Calculated properties

TaMo2B6 [P6/mmm], +1.5% shear strain between [11-20] and [1-100] by PET-OMAD-S (machine-learned potential) -> E(ε) − E(0) 1.339 meV per atom, τ_shear 3.283 GPa
trigonal Cu4AlGa3O8 [No. 164] by SevenNet-l3i5 (machine-learned potential) -> volume per atom 11.1 Å³ per atom
hexagonal ordered WS0.5Se1.5 [No. 187], uniaxial strain ε = -2% along [11-20] by LDA -> E(ε) − E(0) 5.266 meV per atom, uniaxial stress (tension positive) -4.662 GPa
rhombohedral MgZnNBr [No. 160], P = 0.5 GPa by r2SCAN+D3(BJ) -> volume per atom 14.6 Å³ per atom
trigonal InGa5As3Sb3 [No. 156] by GGA-PBE -> theoretical bandgap 0.00 eV
hexagonal CaGa2 [No. 194] by LDA -> DOS near EF (about ±0.4 eV) 0.135 states/eV per atom
rhombohedral Ga2CO [No. 160] by GGA-PBE -> formation enthalpy -0.45 eV per atom
orthorhombic ordered NiSi0.25Ge0.75 [No. 31], uniaxial strain ε = +1.5% along [001] by LDA -> DOS near EF (about ±0.4 eV) 0.306 states/eV per atom, uniaxial stress (tension positive) 2.098 GPa
CaZn2O3 [P3m1] by SevenNet-0 (machine-learned potential) -> volume per atom 14.2 Å³ per atom
trigonal ZrSn3Se5Te3 [No. 156] by r²SCAN (remark: doubtful: the average over energy may be far from the value at the Fermi level itself, and can even change the other way) -> DOS near EF (about ±0.4 eV) 0.283 states/eV per atom
In2GeSnO7 [Cm] by GGA-PBEsol -> formation enthalpy -1.65 eV per atom
rhombohedral CdCl2 (cadmium chloride) [No. 166] by HSE06@PBE -> theoretical bandgap 4.72 eV; vs observed: band gap 6.4 eV (single crystal, near-normal-incidence reflectance)
tetragonal BaHfFe2Si2 [No. 99], -1.6% (100) biaxial strain by GGA-PBE -> lattice constant c 7.729 Å, crystal density 6.682 g/cc, nearest-neighbor distance averaged over all atoms 2.515 Å, shortest Fe–neighbor distance in the first coordination shell 2.293 Å, longest Fe bond length in the first coordination shell 2.789 Å, strain component in the direction normal to (100) 0.722 %
tetragonal FeNiAgPb [No. 99] by PET-OMat-S (machine-learned potential) -> bulk modulus B 79 GPa
hexagonal cadmium telluride, -1% (11-20) biaxial strain by GGA-PBEsol -> unit-cell edge length a 4.563 Å, lattice constant c 7.445 Å, crystal density 5.877 g/cc, nearest-neighbor distance averaged over all atoms 2.799 Å, shortest Te–neighbor distance in the first coordination shell 2.799 Å, longest Te bond length in the first coordination shell 2.806 Å; vs observed: unstrained CdTe (wurtzite, P63mc): a = 4.6, c = 7.5 Å, density 5.9 g/cm³ (300 K)
rhombohedral CoNiSi4 [No. 166], +1% [1-100] uniaxial strain, lateral dimensions fixed by GGA-PBEsol -> nearest-neighbor distance averaged over all atoms 2.285 Å, shortest Ni–neighbor distance in the first coordination shell 2.306 Å, longest Ni bond length in the first coordination shell 2.396 Å
monoclinic Ir2PtCuAl4 [No. 6], uniaxial strain ε = +2% along [100] by GGA-PBE -> unit-cell edge length a 5.486 Å, b-axis length 2.909 Å, lattice constant c 7.613 Å, crystal density 10.79 g/cc, nearest-neighbor distance averaged over all atoms 2.576 Å, shortest Cu–neighbor distance in the first coordination shell 2.616 Å
Zr5C2N3 [R-3m] by PET-OMat-S (machine-learned potential) -> bulk modulus B 229 GPa
hexagonal InAlO3 [No. 194], -2% (0001) biaxial strain by GGA-PBEsol -> orientationally averaged effective hole mass (harmonic average) 1.586 m_0, E(ε) − E(0) 9.646 meV per atom, average in-plane stress (tensile positive) -7.338 GPa
4H-zinc sulfide, initially P63mc, polymorph 2 by PET-OMAD-S (machine-learned potential) -> volume per atom 19.2 Å³ per atom; vs observed: volume 19.81 Å³/atom (4-layer polytype, diffraction)
high quartz (silica), uniaxial strain ε = +0.5% along [0001] by GGA-PBE -> volume per atom 14.0 Å³ per atom; vs observed: unstrained SiO2 (P6222): volume 13.23 Å³/atom (diffraction)
orthorhombic FeRhNi2 [No. 25] by GGA-PBE -> magnetic moment 1.21 μB/atom
rhombohedral MgCdSn2O6 [No. 146] by mBJ -> orientationally averaged effective hole mass (harmonic average) 2.529 m_0
monoclinic ordered Zr0.4Ti0.6N [No. 12], uniaxial strain ε = -2.4% along [001] by GGA-PBE -> unit-cell edge length a 10.34 Å, b-axis length 3.137 Å, lattice constant c 7.447 Å, crystal density 6.210 g/cc, nearest-neighbor distance averaged over all atoms 2.131 Å, shortest Zr–neighbor distance in the first coordination shell 2.197 Å
cubic sodium selenoantimonate by GGA-PBEsol -> Hill-averaged shear modulus GH 5.52 GPa, Hill-averaged Young's modulus 15.31 GPa, elastic modulus C11 36.54 GPa, elastic modulus C12 15.32 GPa, elastic modulus C44 3.46 GPa
Al3Pt2 [R-3m] by LDA -> theoretical bandgap 0.00 eV
tetragonal V2S5 (vanadium pentasulfide) [No. 139] by GGA-PBEsol -> DOS near EF (about ±0.2 eV) 0.677 states/eV per atom
HfZrV2W2 [Pmma] by GGA-PBEsol -> DOS near EF (about ±0.4 eV) 1.030 states/eV per atom
monoclinic MoRuGe2 [No. 4] by PET-OMAD-S (machine-learned potential) -> formation enthalpy -0.25 eV per atom
Ti3MoN2 [Pc] by GGA-PBEsol -> formation enthalpy -1.24 eV per atom
rhombohedral AgNiAl [No. 160] by EAM (force field) (remark: doubtful: it relaxed to a cell whose proportions differ from the given one's by over 8%) -> volume per atom 15.1 Å³ per atom
MgZn3P2S [P4/mmm] by GGA-PBE -> DOS near EF (about ±0.2 eV) 0.363 states/eV per atom